First-principles data

crystal & symmetry & measured & method & remark & result \\
\hline
Ga$_4$Se$_3$S & R3m, No. 160 & - & r2SCAN+rVV10 & - & hole mass in the heaviest direction 1.78 mₑ; holes' distance to the next band at their edge 1.17 eV; electrons' least distance to the next band, among the states near their edge 0.75 eV; holes' least distance to the next band, among the states near their edge 1.00 eV; mean electron mass within the layers 0.17 mₑ \\
Tl$_3$SbS$_3$ & R3m, No. 160 & hole mass = 0.88 m_e (heavy holes, 10 K, from exciton line shapes in wavelength-modulated reflection) & r2SCAN & - & hole mass in the heaviest direction 1.52 mₑ; holes' distance to the next band at their edge 0.00 eV; electrons' least distance to the next band, among the states near their edge 0.26 eV; holes' least distance to the next band, among the states near their edge 0.00 eV; mean mass of the heavier carrier 1.03 mₑ \\
defect chalcopyrite HgAl$_2$S$_4$ & - & - & r2SCAN & - & hole mass in the heaviest direction 2.44 mₑ; holes' distance to the next band at their edge 0.33 eV; least vertical distance from the electrons' band to the next, near its edge 1.47 eV; holes' least distance to the next band, among the states near their edge 0.16 eV; distance from the electrons' edge to the other spin's 0.00 eV; distance from the holes' edge to the other spin's 0.00 eV \\
Mg$_5$SiSb$_2$ & R$\bar{3}$m, No. 166 & - & r2SCAN+rVV10 & - & hole mass in the heaviest direction 1.09 mₑ; holes' distance to the next band at their edge 0.25 eV; electrons' least distance to the next band, among the states near their edge 0.17 eV; holes' least distance to the next band, among the states near their edge 0.16 eV; complexity factor of the electrons 3.6 \\
Sn$_2$SeS & Pmc2$_1$, No. 26 & - & r2SCAN & - & hole mass in the heaviest direction 1.34 mₑ; holes' distance to the next band at their edge 0.55 eV; electrons' least distance to the next band, among the states near their edge 0.60 eV; holes' least distance to the next band, among the states near their edge 0.20 eV; mean electron mass within the layers in r2SCAN 0.17 mₑ \\
FeP$_4$ & C2/c, No. 15 & - & PBE & - & hole mass in the heaviest direction 3.67 mₑ; density-of-states mass of the holes 2.35 mₑ; holes' distance to the next band at their edge 0.46 eV; holes' least distance to the next band, among the states near their edge 0.30 eV; complexity factor of the electrons 2.2 \\
Cs$_2$AgSbBr$_6$ double perovskite & - & - & r2SCAN+rVV10 & - & hole mass in the heaviest direction 0.36 mₑ; holes' distance to the next band at their edge 1.18 eV; electrons' least distance to the next band, among the states near their edge 2.17 eV; holes' least distance to the next band, among the states near their edge 1.08 eV; greatest mass of either carrier in any direction 0.36 mₑ; greater of the two carriers' density-of-states masses 1.01 mₑ \\
In2GaSbSe3 & P3m1 & - & r2SCAN+rVV10 & or more & hole mass in the heaviest direction 50 mₑ \\
CuAl$_5$Se$_8$ & F$\bar{4}$3m, No. 216 & - & r2SCAN & - & hole mass in the heaviest direction 1.13 mₑ; holes' distance to the next band at their edge 0.31 eV; electrons' least distance to the next band, among the states near their edge 0.14 eV; holes' least distance to the next band, among the states near their edge 0.00 eV; distance from the electrons' edge to the other spin's 0.00 eV; distance from the holes' edge to the other spin's 0.00 eV \\
SiAs & P6$_3$/mmc, No. 194 & - & r2SCAN+rVV10 & - & hole mass in the heaviest direction 0.955 mₑ; holes' distance to the next band at their edge 1.17 eV; mean mass of the heavier carrier 0.33 mₑ; contrast between the electrons' and the holes' directions 21.2 \\
BaIn$_2$Se$_4$ & Pnma, No. 62 & - & r2SCAN+rVV10 & - & hole mass in the heaviest direction 3.55 mₑ; holes' distance to the next band at their edge 0.00 eV; electrons' least distance to the next band, among the states near their edge 0.30 eV; holes' least distance to the next band, among the states near their edge 0.00 eV; distance from the electrons' edge to the other spin's 0.00 eV; distance from the holes' edge to the other spin's 0.00 eV \\
BaZnO$_2$ & P3$_1$21, No. 152 & - & r2SCAN & - & hole mass in the heaviest direction 4.40 mₑ; holes' distance to the next band at their edge 0.08 eV; electrons' least distance to the next band, among the states near their edge 1.45 eV; holes' least distance to the next band, among the states near their edge 0.00 eV \\
CsHgCl$_3$ & I4/mmm, No. 139 & - & r2SCAN+rVV10 & - & hole mass in the heaviest direction 0.69 mₑ; holes' distance to the next band at their edge 1.20 eV; electrons' least distance to the next band, among the states near their edge 4.27 eV; holes' least distance to the next band, among the states near their edge 0.87 eV; greatest mass of either carrier in any direction 0.73 mₑ; greater of the two carriers' density-of-states masses 1.51 mₑ \\
HfZrSn$_2$O$_8$ & P2, No. 3 & - & r2SCAN & - & hole mass in the heaviest direction 9.20 mₑ; holes' distance to the next band at their edge 0.11 eV; electrons' least distance to the next band, among the states near their edge 1.22 eV; holes' least distance to the next band, among the states near their edge 0.00 eV \\
Zn$_7$Se$_5$Br$_4$ & I$\bar{4}$m2, No. 119 & - & r2SCAN+rVV10 & or more & hole mass in the heaviest direction 50 mₑ \\
Tl$_4$Ba$_3$S$_5$ & P$\bar{3}$m1, No. 164 & - & r2SCAN+rVV10 & - & hole mass in the heaviest direction 8.61 mₑ; holes' distance to the next band at their edge 1.26 eV; electrons' least distance to the next band, among the states near their edge 0.09 eV; holes' least distance to the next band, among the states near their edge 0.98 eV; mean mass of the heavier carrier 0.86 mₑ \\